Computed values

InTe (No. 160); DFT-LDA (remark: doubtful: it includes the strain energy of another functional's geometry); heat of formation -0.27 eV per atom; vs expt.: InTe (I4/mcm): formation enthalpy = -71.2 kJ/mol (298.15 K, direct synthesis in a calorimetric bomb)
TaCoCuAl (No. 99); DFT (r2SCAN) (remark: doubtful: it includes the strain energy of another functional's geometry); heat of formation -0.21 eV per atom
TiSiC2 (P63mc); TPSS; heat of formation -0.17 eV per atom
TaNb₂VC₂ (No. 8); MACE-MPA-0 (machine-learned potential); heat of formation -0.52 eV per atom
WZr₃Si₂Ge₂ (No. 6); rSCAN (remark: doubtful: it includes the strain energy of another functional's geometry); heat of formation -0.57 eV per atom
ordered Cd₀.₂₅Zn₀.₇₅O (No. 156); AM05 (remark: doubtful: it includes the strain energy of another functional's geometry); heat of formation -1.28 eV per atom
HgAsNI2 (Amm2); PET-OMat-S (machine-learned potential) (remark: doubtful: it includes the strain energy of another functional's geometry); heat of formation 0.26 eV per atom
Ba2ZrTiO6 (Fm-3m); WC (remark: doubtful: it includes the strain energy of another functional's geometry); heat of formation -3.52 eV per atom